Tl3Bi2O4Cl3 (P4/mmm)
functional: r2SCAN+rVV10
bulk modulus: 55 GPa

Y4Pd3 (I-43d)
functional: GGA-PBEsol
formation energy: -0.71 eV per atom

F2O3Te2 (P-1, triclinic)
functional: r2SCAN+D4
magnetic moment: 0.00 μB per atom

CaZn(CO3)2 (P-4)
functional: HSE
calculated least direct gap: 5.90 eV
density: 2.60 g/cm³
energy above competing phases: 132 meV/atom
experimental value: CaZn(CO3)2 (minrecordite, dolomite type, R-3): density 3.45 g/cm³ (specific gravity)

AlSbO3 (R-3)
functional: optB86b-vdW
density: 4.62 g/cm³
energy above competing phases: 13 meV/atom

CeScO3 (Pnma)
functional: GGA-PBE
formation energy: -3.42 eV per atom

GaMn3NiZn (Amm2, orthorhombic)
functional: r²SCAN
density: 7.23 g/cm³
energy above competing phases: 35 meV/atom
cohesive energy: 3.30 eV/atom
states at Fermi level: 0.40 per eV per atom

B2 CuSc
functional: GGA-PBE
formation energy: -0.28 eV per atom

Cl3FeK (Pnma, orthorhombic)
functional: HSE
mean altermagnetic splitting in HSE06: 0.001 eV

Li9Sm3Zn4 (P4/mmm, tetragonal)
functional: r²SCAN
remark: 4f moments left out
magnetic moment: 0.02 μB per atom

C15 NbCr2 (Fd-3m)
functional: r²SCAN
formation energy: 0.15 eV per atom
experimental value: formation enthalpy -8.701 kJ/mol, or -0.03006 eV/atom (drop solution calorimetry)

ScMoO3 (R3c)
functional: r2SCAN+U
formation energy: -2.91 eV per atom

Br3S3SbSc2 (P21/m, monoclinic)
functional: r2SCAN+D4
volume: 27.2 Å³ per atom

Li6S9Sb4 (C2/m, monoclinic)
functional: GGA-PBEsol
magnetic moment: 0.00 μB per atom

CuGdMg8 (C2/m, monoclinic)
functional: r²SCAN
density: 3.05 g/cm³
cohesive energy: 2.19 eV/atom
states at Fermi level: 0.46 per eV per atom

Cl4Cu2Pd (C2/m, monoclinic)
functional: HSEsol
formation energy: -0.65 eV per atom

ordered Mg0.5Zn0.5Be2N2 (P2/m, monoclinic)
functional: HSEsol
volume: 7.5 Å³ per atom

Gd7N5O3 (R3m, rhombohedral)
functional: GGA-PBE
largest atomic moment: 6.83 μB
magnetisation: 1.68 T
lead of parallel spins over the best other order: -5.7 meV per magnetic atom

Ag3BrI2 (P-3m1, trigonal)
functional: r2SCAN+rVV10
density: 6.88 g/cm³
energy above competing phases: 13 meV/atom
cohesive energy: 2.63 eV/atom

vacancy-ordered double perovskite Cs2I6Pt
functional: GGA-PBE
formation energy: -0.83 eV per atom

BaMn3O9Sr2 (P4/mmm, tetragonal)
functional: r2SCAN+U
volume: 11.3 Å³ per atom

Pa2Re (P6/mmm, hexagonal)
functional: GGA-PBE
calculated band gap: 0.00 eV

Cr6PtW (Pm-3, cubic), NSP calculation
functional: r²SCAN
volume: 12.6 Å³ per atom

BeRu2Zr (Fm-3m, cubic)
functional: r²SCAN
formation energy: -0.27 eV per atom